At the PBE+D3(BJ) level, the point defect Te$_{\mathrm{i}}$[0] in Na$_{2}$Te (sodium telluride) [Fm-3m, cubic] (24-site supercell, μ_Te at the Te-rich limit) (remark: doubtful: it includes the strain energy of another functional's geometry) shows a formation energy of 1.14 eV.
According to LDA, Mo1 N2 Ti1 [P-3m1, trigonal] has a theoretical band gap of 0.00 eV.
When H2ZnO2 (P212121) is measured, the volume is 10.72 Å³/atom (298 K, diffraction). According to PET-MAD-S 1.6+D3(BJ) (machine-learned potential), CdI2-type H$_{2}$ZnO$_{2}$ has a volume of 7.9 Å³ per atom.
At the PBE level, a thin film exposing the (010) face of RhSi (rhodium silicide) (with a thickness of about 9 Å) shows a work function of 4.55 eV.